DFT results

compound	symmetry	case	method	remark	result	experimental value
TiNb3Se6	P6322	-	r2SCAN+rVV10	-	bulk modulus 86 GPa	-
Ti2WO7	C2/m	-	r2SCAN+rVV10	-	energy of formation -2.9 eV per atom	-
KNdAg6Sc3NbO12	P312	-	r2SCAN meta-GGA	-	volume 15 Å³ per atom	-
CrTiF8	P21	-	r2SCAN+U+rVV10	-	density 3.53 g/cm³; energy above competing phases -2 meV/atom	-
Cs2KCoH6	Fm-3m	-	r2SCAN meta-GGA	-	energy of formation -0.3 eV per atom	-
Co3Ni	I4/mmm	-	PBEsol+DMFT at 600 K with a fixed double counting, paramagnetic	-	paramagnet's gap by DMFT 0.0 eV; mass enhancement by DMFT 2.35; electronic heat capacity coefficient γ by DMFT, per formula unit 70.9 mJ/(mol K²); largest instantaneous local moment along one axis by DMFT 1.65 μB; paramagnet's largest lasting local moment along one axis by DMFT 0.90 μB	-
MgMn2Rh2P4	P21/m	-	r2SCAN meta-GGA	-	largest atomic moment 3.61 μB; magnetisation 0.00 T; size of the spin polarisation at Fermi level 0.00 %; lead of parallel spins over the best other order -81 meV per magnetic atom	-
Zr5Pb3O	P63/mcm	-	r2SCAN meta-GGA	-	volume 21 Å³ per atom	-
V2Pd5Cu	Cmmm	double counting: fixed, bands: pbesol, kelvin: 600	PBEsol+DMFT at 600 K with a fixed double counting	-	magnetic ions' share of the states at the poorer edge of the gap by DMFT, taken as 0 if there is no gap or a wide band sets it 0.00 %	-
Be2B2O5	C2	-	r2SCAN meta-GGA	-	energy of formation -2.6 eV per atom	-
Ge3MoN3	P-62m	-	r2SCAN meta-GGA	-	net moment 0.0 μB per atom	-
Zn3SnO5	Pmc21	-	r2SCAN+rVV10	-	energy of formation -1.7 eV per atom	-
Re3B	R-3c	-	r2SCAN meta-GGA	-	net moment 0.0 μB per atom	-
Rb6As2TeSe3S4	Cm	-	HSE06 hybrid DFT	-	computed band gap 2.4 eV	-
K5Ag6TbCu2F32	C2	-	HSE06 hybrid DFT	-	volume 17 Å³ per atom	-
Sc2Si	I4/mcm	-	r2SCAN meta-GGA	-	density 3.22 g/cm³; cohesive energy 4.85 eV/atom; states at Fermi level 0.675 per eV per atom	-
Ca2Os2O7	Imm2	-	HSE06 hybrid DFT	-	computed least direct gap 1.67 eV	Ca2Os2O7 (weberite, orthorhombic, Imma): band gap 0.24 eV (20 K, optical reflectance)
Cr3Mn2	I4/mmm	-	r2SCAN+rVV10	the magnetic order is undecided	largest atomic moment 3.19 μB; magnetisation 0.65 T; size of the spin polarisation at Fermi level 16 %	-
BaTi2PdAs4	Pbcm	-	r2SCAN meta-GGA	-	energy of formation -0.9 eV per atom	-
YSi5	I4/mmm	-	r2SCAN meta-GGA	-	volume 18 Å³ per atom	-
Ca3MgFe4Sn12	P42/mmc	-	r2SCAN meta-GGA	-	net moment 0.0 μB per atom	-
Rh2SbTe6	R-3	-	r2SCAN+rVV10	-	volume 26 Å³ per atom	-
MoPO4	P-1	-	r2SCAN+U	-	density 4.59 g/cm³	-
La2YCuO5	P21/m	-	r2SCAN meta-GGA	-	computed least direct gap 2.65 eV	-
LiNb2O4	Pnnm	-	r2SCAN meta-GGA	-	volume 11 Å³ per atom	-
InGa3As4	P-43m	-	GW (G₀W₀@HSE06)	-	computed band gap 1.2 eV	In0.25Ga0.75As (alloy, F-43m): band gap 1.18 eV (film, strained on GaAs, optical measurement)
RbNaLiMn3P3	P4mm	-	r2SCAN+rVV10	-	net moment 0.0 μB per atom	-
LiFe3Mo2O8	C2/m	-	r2SCAN+U	-	volume 11 Å³ per atom	-
GaNbMoO7	R3	-	r2SCAN+rVV10	-	net moment 0.0 μB per atom	-
K4Fe12O19(OH)2	C2/m	-	r2SCAN+U	-	volume 13 Å³ per atom	-
YPSe3	P-1	-	r2SCAN+rVV10	-	volume 26 Å³ per atom	-
BaWS4	I41/a	-	r2SCAN meta-GGA	-	electronic permittivity by r2SCAN 5.30	-